* C₅H₆N₂O₅ in P1̄, no. 2, at 4 GPa: r2SCAN+D3(BJ) calculated Eg 2.57 eV
* zinc iron germanide (Zn₂Fe₃Ge) in R3̄m, no. 166: PET-OMat-S (machine-learned potential) bulk modulus B0 127 GPa
* barium zirconium nitride (BaZrN₂) in I4̄2d, no. 122: r²SCAN stiffness matrix element C13 72.16 GPa, stiffness matrix element C33 77.29 GPa, stiffness matrix element C44 38.68 GPa, νH 0.344, polycrystalline longitudinal sound velocity 4.790 km s⁻¹, transverse acoustic velocity vT in polycrystalline form 2.335 km s⁻¹
* KO (dipotassium peroxide) in Cmce, no. 64, uniaxial strain ∥ [100]: +0.75%: PBEsol cell volume per atom 18.7 A^3/atom; vs lab value: unstrained KO (Cmce): volume 19.10 Å³/atom (diffraction)
* sodium gallium iodide (Na₃GaI₄) in I4/mmm, no. 139, uniaxial strain ∥ [110]: +3%: HSE06 cell volume per atom 35.4 A^3/atom
* V (vanadium metal) in Im3̄m, no. 229, (111) biaxial strain, ε = +1%: LDA cell volume per atom 12.5 A^3/atom; vs lab value: unstrained V (Im-3m): volume 13.73 Å³/atom (diffraction)
* Cd5SnS5Te in P3m1, on the lattice of Pb5SnS5Te: PBEsol calculated direct band gap 0.784 eV
* cesium potassium chromium fluoride (Cs₂KCrF₆) in Fm3̄m, no. 225: PBEsol bulk modulus B0 39 GPa